Simulation summary

PET-OMat-S (machine-learned potential) run on CoCrAs [P4/nmm, no. 129] finished: volume per atom = 13.1 Å3/atom
PBE run on ordered Hf0.25Zr0.75O2 [C222, no. 21], (001) in-plane biaxial strain of +1.5% finished: volume per atom = 14.7 Å3/atom
rev-vdW-DF2 run on WNbS4 [P-6m2, no. 187], (0001) in-plane biaxial strain of -0.8% finished: volume per atom = 18.3 Å3/atom
PBE run on tetragonal WSi2 [I4/mmm, no. 139] finished: volume per atom = 13.7 Å3/atom [experiment: volume 13.48 Å³/atom (diffraction)]
PBEsol run on VAlC2 [P3m1, no. 156], (0001) in-plane biaxial strain of +2% finished: volume per atom = 10.8 Å3/atom
PBE run on w-BN [P63mc, no. 186], (10-10) in-plane biaxial strain of +2% finished: volume per atom = 6.2 Å3/atom [experiment: unstrained BN (F-43m): volume 5.91 Å³/atom (diffraction)]
PBE+D3(BJ) run on AlB3N4 [Imm2, no. 44], at 4 GPa finished: volume per atom = 9.4 Å3/atom
LDA run on WHfO5 [Pmn21, no. 31], (010) in-plane biaxial strain of +1% finished: volume per atom = 14.0 Å3/atom
PBEsol run on GaCa3N3 [P4/mmm, no. 123] finished: volume per atom = 15.8 Å3/atom
PET-OMAD-S (machine-learned potential) run on BaPtZnGa [R3m] finished: volume per atom = 23.8 Å3/atom
LDA run on ordered Sn0.25Si0.75 [P3m1, no. 156] finished: volume per atom = 22.8 Å3/atom
PET-OMat-S (machine-learned potential) run on Ga2In4P3As3 [Cm, no. 8] finished: volume per atom = 26.0 Å3/atom
SevenNet-0 (machine-learned potential) run on VTi2HfS8 [Pmmm, no. 47], (100) in-plane biaxial strain of +1% finished: volume per atom = 20.4 Å3/atom
MEAM (force field) run on Ni4Fe3Mn3 [P4/mmm, no. 123], uniaxial [110] strain of +2.4% finished: volume per atom = 11.7 Å3/atom
GFN1-xTB (tight binding) run on ordered InP0.5As0.5 [P-4m2, no. 115], (110) in-plane biaxial strain of -0.8% finished: volume per atom = 27.1 Å3/atom
PET-OMAD-S (machine-learned potential) run on CdPb2Cl6 [I4/mmm, no. 139] finished: volume per atom = 25.9 Å3/atom
SevenNet-l3i5 (machine-learned potential) run on SnHf2SiO8 [I-4m2, no. 119], (001) in-plane biaxial strain of +3% finished: volume per atom = 12.7 Å3/atom
r²SCAN run on TaNb2C3 [Cm] finished: volume per atom = 11.6 Å3/atom
PBE run on ZrSiN2O [Cc, no. 9] finished: volume per atom = 15.7 Å3/atom
SevenNet-l3i5 (machine-learned potential) run on LiBS2 [P3m1] finished: volume per atom = 15.0 Å3/atom
PBEsol run on Zn2HgS3 [P3m1, no. 156], (0001) in-plane biaxial strain of -0.5% finished: volume per atom = 21.0 Å3/atom
PET-OMat-S (machine-learned potential) run on CuCo [Pmm2, no. 25], (001) in-plane biaxial strain of -1.5% finished: volume per atom = 11.2 Å3/atom
GFN1-xTB (tight binding) run on ordered In0.75Al0.25N [Pc, no. 7], (001) in-plane biaxial strain of -1% finished: volume per atom = 15.8 Å3/atom
MACE-MPA-0 (machine-learned potential) run on ordered Hg0.5Zn0.5 [R-3m, no. 166] finished: volume per atom = 21.1 Å3/atom